Calculated properties

Formula  Space group  Case  Method  Remark  Result  measured
Ag1 Al5 Y3  P6̄2m  -  PET-MAD-S 1.6 (machine-learned potential)  -  bulk modulus B 72 GPa  -
F1 K2 O2 Rh1  P3̄m1  -  rSCAN  doubtful: it includes the strain energy of another functional's geometry  ΔH_f -1.74 eV/atom  -
Lu1 Mg1 N1 O1  P4/mmm  +3% biaxial strain in the (110) plane  r2SCAN50  -  calculated minimum direct band gap 5.050 eV  -
Rb5AuI4  I4/mmm  -  GGA-PBEsol  -  lowest ω_opt(Γ) (< 0 if imaginary) 12.99 cm-1; orientationally averaged electronic relative permittivity ε_r,∞ 3.023; n_avg (long-wavelength limit, mean over directions) 1.739; Δn (n_e − n_o) -0.005  -
As1 Ba1 Br1 Sr1  R3m  -  vdW-DF2  without LO-TO splitting  highest Γ-point phonon frequency 152 cm-1  -
H2 I1 Na1  P2₁/m  -  PBEsol+D3(BJ)  -  calculated band gap 4.67 eV  -
Au2 In3  P3̄m1  -  HSE  -  cell volume per atom 23.3 Å^3/atom  -
Ba3SrNb2O9  P-3m1  -2.4% biaxial strain in the (0001) plane  DFT-LDA  -  strain-induced change in total energy 11.19 meV/atom; ⟨σ_∥⟩ (tension positive) -5.158 GPa  -
In1 Mg1 Rh2  Fm3̄m  -  r²SCAN  -  ΔH_f -0.60 eV/atom  -
Al1 Lu1 O7 Si2  C2  -  TASK  doubtful  harmonic average of the effective mass of holes over crystal directions 3.025 m₀  -
ordered SnPTe₀.₅Se₀.₅  Imm2  -  HSE  -  cell volume per atom 25.7 Å^3/atom  -
Mg2Hg2Se3Te  P3m1  -  N12-SX  -  cell volume per atom 29.6 Å^3/atom  -
Ag1 Bi1 O1 Te1  P4/nmm  -  GGA-PBEsol  -  cell volume per atom 20.5 Å^3/atom  -
Au1 Pt7  Fm3̄m  -  MS2  doubtful: it includes the strain energy of another functional's geometry  ΔH_f 0.04 eV/atom  -
ordered In₀.₅Al₀.₅P  P3m1  at 4 GPa  DD-r2SCANH  -  calculated minimum direct band gap 2.799 eV  In0.5Al0.5P (alloy, F-43m): smallest direct gap 2.69 eV (film, 5 K)
molybdenum monophosphide  Cmcm  -  GGA-PBEsol  without LO-TO splitting  highest Γ-point phonon frequency 440 cm-1  MoP (P-6m2): highest zone-centre phonon 409 cm⁻¹ (single crystal, Raman at room temperature)
Ca2SiS4  Ama2  -  PET-OMat-S (machine-learned potential)  -  ΔH_f -1.51 eV/atom  -
hexagonal ZrO  P-62m  -  r²SCAN  -  cell parameter a 5.283 Å; lattice parameter c 3.194 Å; ρ_calc 6.918 g/cm^3; ⟨d_NN⟩ 2.184 Å  -
H6 Mn1 Pt1  R3̄  -  GGA-PBEsol  -  magnetic moment 0.00 μB/atom  -
Bi2 Cu1 Mn1 O6  C2/m  -  HSE  not the ground state  ΔH_f -1.13 eV/atom  -
VAu4  I4/mmm  +3% biaxial strain in the (001) plane  MACE-MPA-0 (machine-learned potential)  -  strain-induced change in total energy 8.470 meV/atom; ⟨σ_∥⟩ (tension positive) 2.325 GPa  -
MoNi3  Pmmn  -  DFT-LDA  -  ΔH_f -0.16 eV/atom  -
Mo1 Ta7  Cmmm  -1.6% biaxial strain in the (010) plane  HSE  -  cell volume per atom 17.5 Å^3/atom  -
chalcopyrite AgAlS2  I-42d  -  PET-OMAD-S (machine-learned potential)  -  κ_l,avg (300 K) 1.184 W/m·K; lattice thermal conductivity perpendicular to the c axis at 300 K 1.175 W/m·K; c-axis lattice thermal conductivity at 300 K 1.200 W/m·K; isotopically pure lattice thermal conductivity κ_pure at 300 K, averaged over x, y and z 1.188 W/m·K  -
Pb1 S5 Sr4  I4/mmm  -  r²SCAN  -  CBM effective mass 0.24 m₀  -
Hf1 O4 Sn1  Cmmm  -1.5% biaxial strain in the (001) plane  r²SCAN  -  lowest ω_opt(Γ) (< 0 if imaginary) 106.5 cm-1; κ_l,avg (300 K) 33.74 W/m·K; isotopically pure lattice thermal conductivity κ_pure at 300 K, averaged over x, y and z 34.38 W/m·K  -
La4 S3 Sn1  I4/mmm  -  PET-OMat-S (machine-learned potential)  -  cell volume per atom 28.1 Å^3/atom  -
ordered ZnGa₀.₅Al₁.₅O₄  R3̄m  +2.4% biaxial strain in the (0001) plane  HSE06+BSE  -  index of refraction n at a wavelength of 589 nm accounting for electron-hole attraction 1.902  -
Ga1 Mn1 Si1  I4/mmm  -2% biaxial strain in the (001) plane  GGA-PBEsol  without LO-TO splitting  highest Γ-point phonon frequency 475 cm-1  -
Al2 S1 Se2  Imm2  -  PET-OMAD-S+D3(BJ) (machine-learned potential)  -  lowest ω_opt(Γ) (< 0 if imaginary) 78.37 cm-1; κ_l,avg (300 K) 7.953 W/m·K; isotopically pure lattice thermal conductivity κ_pure at 300 K, averaged over x, y and z 8.229 W/m·K  -
ordered Cd₀.₁₂₅Hg₀.₁₂₅Zn₀.₇₅Se  P3m1  -  DFT-LDA  doubtful: it includes the strain energy of another functional's geometry  ΔH_f -0.50 eV/atom  -
ordered In₀.₂₅Ga₀.₅Al₀.₂₅Sb₀.₅As₀.₅  Amm2  -  HSE  -  calculated band gap 0.60 eV  -